* Pd4Au3In2 [C2/m]: GGA-PBEsol formation energy -0.37 eV per atom
* wolframite-type magnesium tungsten oxide, In_W, 1 in every 4 substituted: HSE calculated widest gap near the Fermi level 2.166 eV, calculated gap between filled and empty levels 0.518 eV, net spin moment of the cell 3 μB, largest spin moment on one atom 0.829 μB [measured: undoped MgWO4 (wolframite, monoclinic, P2/c): band gap 4.06 eV]
* Hf4MoPd (101) surface [P4/mmm], thickness t = 9.4 Å: HSE work function 3.34 eV
* Mn2Fe2PdNi5 [Pmmm]: GGA-PBEsol Poisson's ratio (Hill average) 0.291, longitudinal speed of sound in a polycrystal 5.350 km/s, transverse speed of sound in a polycrystal 2.905 km/s, elastic Debye temperature 428.9 K
* Lu2Zr2O7 (110) surface [C2/m], thickness t = 10.9 Å: HISS electron affinity 2.42 eV
* barium silicofluoride (BaSiF6) [Fm-3m]: GGA-PBEsol shear modulus (Hill average) 17.25 GPa, Young's modulus (Hill average) 46.29 GPa, elastic constant C11 122.0 GPa, elastic constant C12 12.22 GPa, elastic constant C44 5.82 GPa
* TaCo4Ag [F-43m], Cu substituting for Ag, 1 in 4: r²SCAN (remark: doubtful) net spin moment of the cell 21.37 μB
* ZnBr2 [I-42d], (110) surface, 10.2 Å film: LDA (remark: doubtful: it includes the strain energy of another functional's geometry) surface energy 0.38 J/m²